Computed values

- SnGa2MgN4 [I-42m]: hybrid DFT (HSE06) calculated energy gap 2.4 eV
- CdZnAt4 [P222_1], sheared by +1.8% between the [010] and [001] axes: hybrid DFT (HSE06) calculated energy gap 2.7 eV
- chalcopyrite silver gallium telluride, biaxially strained by -3% in the (110) plane: DD-r2SCANH calculated energy gap 1.4 eV [measured: unstrained AgGaTe2 (I-42d): band gap 1.15 eV]
- Mo5W [Cmmm]: OFR2 calculated energy gap 0.0 eV
- rock salt zinc oxide [Fm-3m]: TASK calculated energy gap 2.3 eV [measured: ZnO (wurtzite, P63mc): band gap 3.37 eV (bulk)]
- L12 InAg3, sheared by +3.6% between the [110] and [001] axes: hybrid DFT (HSE06) calculated energy gap 0.0 eV
- L12 Rh3Ta, -1.2% [001] uniaxial strain: HISS+SOC calculated energy gap 0.0 eV
- PtSnTiSe6 [P312], pressurized to 1.5 GPa: r2SCAN0 calculated energy gap 1.5 eV
- silver aluminum selenide (AgAlSe2) [P-4m2], biaxially strained by +1.5% in the (001) plane: RS-DDH calculated energy gap 1.7 eV [measured: unstrained AgAlSe2 (chalcopyrite, I-42d): band gap 2.55 eV]
- hafnium monoboride (HfB) [Cmcm]: revTPSS calculated energy gap 0.0 eV [measured: HfB (cubic, Fm-3m): band gap 0 eV (a metal, no gap)]
- Cu2YGeSi [I4mm]: AM05 calculated energy gap 0.0 eV
- CsNdS2 [P63/mmc], +3% biaxial strain in the (0001) plane: DFT-PBEsol calculated energy gap 0.0 eV
- CsYTe2 [R3m]: DFT (r2SCAN) calculated energy gap 1.8 eV
- ZrSn2S3Se3 [P3m1], pressurized to 2 GPa: evGW0@r2SCAN calculated energy gap 1.3 eV
- ZnIrTa [Imm2], lattice parameters set to TaIrAu values: SOGGA calculated energy gap 0.0 eV
- PbGeSe2 [P4/nmm], lattice parameters set to PbSnSe2 values: GAM calculated energy gap 0.6 eV
- Al3GaO4 [P1], +1.2% uniaxial strain along [001]: hybrid DFT (HSE06) calculated energy gap 3.3 eV
- BaSbAs [Cmmm], at 4.5 GPa: hybrid DFT (HSE06) calculated energy gap 0.0 eV
- Mn4Mg4Si3Ge [I4mm], +1.5% [110] uniaxial strain: HISS (remark: not the ground state) calculated energy gap 0.0 eV
- SrAuSb [P-6m2]: PBEsol+D3(BJ) calculated energy gap 0.0 eV
- HgCd5S4Te2 [P1]: DFT (LDA) (remark: doubtful: the gap is so narrow that the bands may be crossed or inverted) calculated energy gap 0.1 eV
- AlGaTeS [P3m1]: rev-vdW-DF2 calculated energy gap 0.8 eV
- MgGeF6 [Fm-3m]: DFT (r2SCAN) calculated energy gap 6.9 eV
- IrCu2Al [F-43m]: hybrid DFT (HSE06) calculated energy gap 0.0 eV
- Mo2InTlO8 [P-3m1]: hybrid DFT (HSE06) calculated energy gap 5.7 eV
- Al2CuNiIr2Ti2 [P-4m2]: DFT (r2SCAN) calculated energy gap 0.0 eV
- AlGaB2N4 [R3m]: DSH calculated energy gap 4.8 eV
- Pb7SSe5Te [R3m]: hybrid DFT (HSE06) calculated energy gap 0.7 eV
- Sc2Si3 [Fdd2]: TM calculated energy gap 0.0 eV
- In4GaP2Sb3 [R3m], -1% biaxial strain in the (0001) plane: DFT (r2SCAN) calculated energy gap 0.0 eV
- Mg3BeSeTeS2 [Cm], -1.6% [010] uniaxial strain: DD-r2SCANH+SOC calculated energy gap 4.0 eV
- chalcopyrite zinc germanium nitride, biaxially strained by -0.5% in the (001) plane: GLLB-SC calculated energy gap 2.8 eV [measured: unstrained ZnGeN2 (Pna21): band gap 3.2 eV]